[r2SCAN] F6 O1 Ra4 (P42/nmc, #137): V/N = 24 Å³ per atom
[r2SCAN] Hf4SnC3 (P63/mmc), (0001) surface (remark: on the Hf side of (0001), next to Hf): r2SCAN E_act for surface dissociation of CH4 (gas-phase initial state) = 0.27 eV, DFT-r2SCAN energy of side-by-side CH4 dissociation products = -2.47 eV, TS energy for CH4 bond scission calculated with the r2SCAN meta-GGA = 0.27 eV
[r2SCAN] Ge1 S4 Si1 (P21/c, #14): density ρ = 2.28 g cm⁻³, energy above the convex hull of competing phases = -3 meV/atom, cohesive energy E_c = 3.98 eV atom⁻¹
[r2SCAN] Na2 Ni1 Sr6 (Fm-3m, #225): V/N = 47 Å³ per atom
[r2SCAN, for its lowest face] In1 Ni6 Te2 (I-4m2, #119): E_surf = 0.06 J/m^2, Φ = 4.43 eV
[r2SCAN] As2 Ge3 P1 (C2/m, #12): density ρ = 4.57 g cm⁻³, energy above the convex hull of competing phases = 1 meV/atom, cohesive energy E_c = 3.51 eV atom⁻¹
[r2SCAN+rVV10] La1 Mg1 Pd1 Si2 (P4/nmm, #129): mean specific surface energy of the Wulff polyhedron = 1.36 J/m^2, Wulff area fraction of the main facet family = 34 %, equilibrium morphology flatness = 1, elongation of the Wulff shape = 1.05, sphericity of the Wulff shape = 0.96, formation energy of a 5 nm nanoparticle = -0.549 eV atom⁻¹
[r2SCAN] Ca1 O3 Sb1 (R3, #146), (0001) slab (remark: may be polar): surface energy γ = 0.7 J/m^2
[the study of doping limits (r2SCAN, against HSE06's band edges)] orthorhombic Zr3N4: CBM energy minus n-type Fermi-level pinning energy = -0.24 eV, p-type doping limit above the VBM = 0.74 eV, lower of the n-type and p-type doping limits = -0.24 eV
[r2SCAN] Sr3Ru2O7 (I4/mmm): proportion of the equilibrium crystal habit covered by {001} faces = 39.6 %
[HSE06] AgRhS2 (P21/m): calculated E_g^dir = 1.93 eV
[the study of doping limits (r2SCAN+rVV10, against HSE06's band edges)] chalcopyrite CuGaTe2: CBM energy minus n-type Fermi-level pinning energy = 0.766 eV, p-type doping limit above the VBM = -0.42 eV
[r2SCAN] Mn1 Si1 Sm1 (P4/nmm, #129) (remark: 4f moments left out): magnetic moment = 0.0 μB per atom
[r2SCAN+rVV10] 1T-NbTe2, NSP calculation: V/N = 27 Å³ per atom [measured: NbTe2 (C2/m): volume = 26.20 Å³/atom (diffraction)]
[r2SCAN] Gd2Co2Al (Immm): lowest formation energy of an A_B + B_A antisite defect pair = 0.26 eV
[r2SCAN] Co1 Fe4 Th1 (P-6m2, #187), (11-20) slab: surface energy γ = 1.9 J/m^2
[HSE06+D3] Cd1 S5 Zn4 (P3m1, #156): heat of formation = -0.9 eV atom⁻¹
[PBEsol] In3 Sr1 (P63/mmc, #194): V/N = 27 Å³ per atom
[r2SCAN+rVV10] Fe4 Si4 Zr3 (Immm, #71), (015) slab: E_vac − E_F = 4.1 eV
[r2SCAN+rVV10] Ca2BiCrO6 (Cmc21), (010) surface (remark: about 0.9 eV less on a face of like energy): semilocal EA = 4.42 eV, semilocal ionisation potential IP = E_vac − E_V = 4.88 eV
[DD-RSH-CAM with spin-orbit coupling] SrLaCuS3 (Cmcm): calculated bandgap = 2.8 eV [measured: SrLaCuS3 (alloy, Pnma): band gap = 1.86 eV (diffuse reflectance)]
[r2SCAN] TiCo5 (Cmmm): magnetic moment = 1.2 μB per atom
[r2SCAN] pyrochlore Nd2Ru2O7, (111) slab: surface energy γ = 1.1 J/m^2
[PBEsol] Ti2CuSb3 (P-4m2): density ρ = 7.59 g cm⁻³, energy above the convex hull of competing phases = 70 meV/atom, DOS(E_F) = 0.83 per eV per atom
[r2SCAN] Co1 Ga8 Ho2 (P4/mmm, #123): V/N = 17 Å³ per atom
[OFR2] Co2 Fe1 (I4/mmm, #139): heat of formation = -0.1 eV atom⁻¹
[RPBE] half-Heusler MgCuSn: RPBE ΔE_ads(*N) = 0.89 eV
[PBEsol] Ti5Si2C3 MAX phase: density ρ = 4.55 g cm⁻³, energy above the convex hull of competing phases = 5 meV/atom, DOS(E_F) = 0.29 per eV per atom
[r2SCAN] Lu2CoRu3 (R-3m), (01-12) surface: E_vac − E_F = 3.7 eV
[r2SCAN+rVV10] Mg3 Y4 Zn1 (P4/mmm, #123), (104) slab: E_vac − E_F = 3.7 eV
[r2SCAN] TiFe14Ge (Cmmm): maximum local magnetic moment = 2.82 μ_B, magnetization = 2.08 T, magnitude of the spin polarization at the Fermi level = 38 %
[r2SCAN] Lu16 O15 S1 Se8 (Cm, #8), (40-1) slab: surface energy γ = 0.7 J/m^2